Calculated properties

MnTe (space group F-43m) | DFT (r2SCAN) | mean atomic volume: 31.4 Å³ per atom; vs experiment: MnTe (P63/mmc): volume = 25.25 Å³/atom (diffraction)
SnHgK2Te4 (space group I-42m, tetragonal) | r2SCAN+rVV10 | magnetic moment per atom: 0.00 Bohr magnetons per atom
Al3Fe2 (space group I4/mmm, tetragonal) | DFT (r2SCAN) | site magnetic moment (max.): 1.23 Bohr magnetons | spontaneous magnetization: 0.00 T | unsigned degree of spin polarisation at E_F: 0.00 % | energy of the lowest non-ferromagnetic order relative to the ferromagnetic state: -38 meV per magnetic atom
Ga2Sb2C4N2H16S7 (space group C2/c) | r2SCAN+rVV10 | formation energy: -0.35 eV per atom
NbCuO3F (space group P-1, triclinic) | hybrid DFT (HSE06) (remark: with a line 98% as strong at 947 cm⁻¹) | strongest IR-active phonon frequency from the HSE06 hybrid functional: 662 1/cm
Ga2Cu2Se3S (space group C2, monoclinic) | AMSET without the carriers' screening of phonons (r2SCAN's bands fitted to HSE06's, with spin-orbit coupling) | Fröhlich scattering fraction for holes in the impurity-free crystal at 600 K: 95 % | AMSET p-type PF_best/PF_worst at 600 K and the optimal doping for the best axis: 1.0 | maximum p-type power factor along the best axis at 600 K from AMSET: 26.7 μW/(cm K²) | p-type conductivity at p = 10¹⁹ cm⁻³ and 600 K (AMSET): 40 S/cm | μ_h (p = 10¹⁹ cm⁻³, 600 K, AMSET): 25 cm²/(V s)
SnMgCe (space group Pnma, orthorhombic) | DFT (r2SCAN) | formation energy: -0.63 eV per atom
Ti2MgO4 (space group P41, tetragonal) | r2SCAN+U | shear elastic modulus: 65 GPa | Young's modulus: 173 GPa
Cd2SnGeP4 (space group I-4) | r2SCANh | ε(0): 12.4
AlTi3N4 (space group Pm-3m) | DFT (r2SCAN) | mean atomic volume: 9.3 Å³ per atom
Hf3CAs (space group Cmcm), (021) surface | DFT (r2SCAN) | surface energy: 2.11 J m⁻²
RhMn4S8 (space group C2/m, monoclinic) | DFT (r2SCAN) | magnetic moment per atom: 0.00 Bohr magnetons per atom
CaZr2Rh3 (space group P4/mmm) | DFT (r2SCAN) | magnetic moment per atom: 0.00 Bohr magnetons per atom
Pb2Bi2Te5 (space group P-3m1) | r2SCAN+rVV10 | net transport spin polarization along the majority-spin direction: 0.00 % | root-mean-square band velocity at E_F: 4.30 10⁵ m/s | minimum directional plasma frequency: 0.52 eV | resistivity scaling figure of merit ρ_0 × λ: 262.9 10⁻¹⁶ Ω m² | (ρλ)_min (best transport axis): 198.1 10⁻¹⁶ Ω m² | ρ_0λ along the worst transport axis: 759.8 10⁻¹⁶ Ω m²
Sn2Sc (space group Cmcm, orthorhombic) | the Boltzmann equation for a metal (on r2SCAN's electron-phonon coupling, with PBEsol's spin-orbit correction) | electron mean free path λ at 300 K (r2SCAN, with any SOC correction): 7.8 nm | electron-phonon resistivity ρ_e-ph at T = 300 K: 20.55 μΩ-cm | ρ(300 K) for 8 nm × 8 nm wire (r2SCAN, SOC-corrected where applicable): 29.3 μΩ-cm | Drude momentum relaxation time of electrons at 300 K in r2SCAN, with any spin-orbit coupling correction included: 9.8 fs | ratio of worst-direction to best-direction resistivity in r2SCAN, after any SOC correction: 1.78 | lowest principal value of ρ_e-ph at 300 K from r2SCAN with any correction for spin-orbit interaction: 15.37 μΩ-cm
(010)-oriented Pb4Ag surface (space group Ccce, orthorhombic) | DFT (r2SCAN) | surface energy: 0.27 J m⁻²